Simulation summary

Task: estimate the r2SCAN+rVV10 result for PbSiCSn (R3m).
Answer: V/N 20.8 A^3/atom

Task: estimate the DFT (r2SCAN) result for Ba2LaTaO6 (P4/mmm).
Answer: V/N 16.7 A^3/atom

Q: What does DFT (LDA) give for macedonite (PbTiO3) (+1.5% axial strain in the [110] direction)?
A: The V/N is 12.0 A^3/atom.
Experiment gives unstrained PbTiO3 (P4mm) a volume of 12.66 Å³/atom (90 K, diffraction).

Q: What does PET-OMAD-S (machine-learned potential) give for sinoite (Si2N2O)?
A: The V/N is 12.0 A^3/atom.
Experiment gives it a volume of 11.76 Å³/atom (diffraction).

Task: estimate the PBE+D3(BJ) result for In2GaAlSb4 (P3m1) ((11-20) biaxial strain, ε = -3.6%).
Answer: V/N 30.9 A^3/atom

Q: What does DFT (PBE) give for Co3ZnF8 (P2/m) (-1.5% axial strain in the [010] direction)?
A: The V/N is 12.0 A^3/atom.

Q: What does DFT (PBEsol) give for MgZn5S4Te2 (P3m1)?
A: The V/N is 22.6 A^3/atom.

Task: estimate the SevenNet-0 (machine-learned potential) result for GeSiO4 (F-43m).
Answer: V/N 19.1 A^3/atom

Q: What does PET-OMAD-S (machine-learned potential) give for SrCaF4 (R-3m) (+3% biaxial strain in the (0001) plane)?
A: The V/N is 15.1 A^3/atom.

Task: estimate the DFT (PBEsol) result for B2 ScCd.
Answer: V/N 21.2 A^3/atom

Task: estimate the PBEsol+U result for GdPtHgZn (F-43m).
Answer: V/N 19.4 A^3/atom

Task: estimate the DFT (r2SCAN) result for AlNbO4 (P-4m2).
Answer: V/N 9.8 A^3/atom

Task: estimate the DFT (PBEsol) result for MnS (R-3m) ((10-10) biaxial strain, ε = -1.5%).
Answer: V/N 15.6 A^3/atom
When unstrained MnS (F-43m) is measured, the volume is 21.95 Å³/atom (diffraction).

Task: estimate the DFT (LDA) result for ZrTi4N5 (R-3m).
Answer: V/N 9.6 A^3/atom

Q: What does PET-OMat-S (machine-learned potential) give for FePt2Pd (P4/mmm)?
A: The V/N is 14.8 A^3/atom.

Task: estimate the PET-OMat-S (machine-learned potential) result for CuSnSb2 (R3m).
Answer: V/N 30.3 A^3/atom